Formula, Symmetry, System, Theory, Remark, Calculated minimum vertical band gap [eV], expt.
AcZnAsO, P4/nmm, "(100) surface, 8.3 Å film", HSE06, -, 1.728, -
rhombohedral CdAlSbSe, R3m, "(11-20)-oriented surface, 6.5 Å slab", GGA-PBEsol, -, 0.961, -
Sc2TiO5, Cmcm, "(010) surface, 10.2 Å film", SOGGA, -, 3.181, -
wurtzite InBi, -, "(11-20)-oriented surface, 4.7 Å slab", r²SCAN, -, 1.405, -
BaMgS2, Pmmn, "(100) surface, 12.5 Å film", HSE06, -, 3.559, -
orthorhombic MgHg2Te3, Cmc21, -, r²SCAN, -, 0.719, -
SrBi2O6, P-31m, "(11-20) surface, 8.4 Å film", HSE06@PBE, -, 2.304, -
cubic TlAt, Fm-3m, "(001)-oriented surface, 7.0 Å slab", r²SCAN, "doubtful: the k-points may have missed a band edge, or a crossing of bands", 2.715, -
rhombohedral MgCdTe2, R3m, "(11-20)-oriented surface, 4.6 Å slab", HSE06, -, 3.166, -
tetragonal AgHg2AlS4, I-42m, "(100)-oriented surface, 14.4 Å slab", HISS, -, 2.569, -
monoclinic ScO2, C2/m, "(010)-oriented surface, 6.7 Å slab", HSE06, -, 4.344, -
monoclinic PbSeO4, P21/c, "(001)-oriented surface, 7.0 Å slab", HISS+SOC, -, 5.320, "bulk PbSeO4 (P21/c): band gap 4.3 eV (powder, diffuse reflectance)"
orthorhombic CaMgGe, Pnma, "(100)-oriented surface, 7.4 Å slab", GW (G0W0 from r2SCAN), -, 0.299, -
monoclinic Ag2SiTe3, P21/c, "(010)-oriented surface, 3.6 Å slab", WC, -, 1.544, -
trigonal Cs2CeCl6, P-3m1, -, GGA-PBEsol, -, 1.739, -
tetragonal SnGe4Si, I-4m2, "(100)-oriented surface, H-terminated 8.2 Å slab", WC, -, 0.795, -
BaCa3Se4, P4/mmm, "(110) surface, 15.3 Å film", HSE06, -, 2.914, -
monoclinic BiIn3S6, P21/m, "(010)-oriented surface, 3.9 Å slab", HSE06, -, 2.876, -
hexagonal RbScTe2, P63/mmc, "(11-20)-oriented surface, 8.5 Å slab", HSE06, -, 2.163, -
Cs5AgBr4, I4/mmm, "(110) surface, 14.5 Å film", TM, -, 1.787, -
monoclinic ZrSn2S4Se2, C2/m, -, HISS, -, 2.105, -
tetragonal YScIn2N4, I-4m2, "(100)-oriented surface, 9.4 Å slab", HSE06, -, 2.089, -
orthorhombic Hg5Se3Te2, Imm2, "(100)-oriented surface, 8.9 Å slab", GGA-PBEsol, "doubtful: the cells may differ in a second way, such as a distortion that only some of them made, so their differences needn't come from the stated change", 0.596, -
Mg2Pb2SnS5, R-3m, "(11-20) surface, 7.9 Å film", r²SCAN, -, 1.925, -
Rb2MgHF3, -, "(100)-oriented slab, film thickness ca. 10 Å, Miller indices {100} in the underlying tetragonal lattice, Cs substitution at the outermost Rb positions", HSEsol, -, 4.219, -
HfS2, Fd-3m, "(001) surface, 10.2 Å film", HLE17, -, 1.203, -
tetragonal PbFAt, P4/nmm, "2D slab, 1 ML", HSE06, -, 3.071, -
rhombohedral SrGeF, R-3m, "(11-20)-oriented surface, 4.1 Å slab", MS0, -, 0.925, -
tetragonal HfZrN2O, I4mm, "(100)-oriented surface, 6.0 Å slab", r2SCAN+SOC, -, 2.929, -
LiI, Fm-3m, "(110) surface, 4.2 Å film", sX-LDA, -, 4.377, bulk LiI (Fm-3m): band gap 6.0 eV
orthorhombic InAl4P4As, Imm2, "(010)-oriented surface, 7.9 Å slab", HSEsol+SOC, -, 1.892, -
monoclinic Hf3TiS2Se6, C2, "2D slab, 2L", HSE06+D3, -, 0.921, -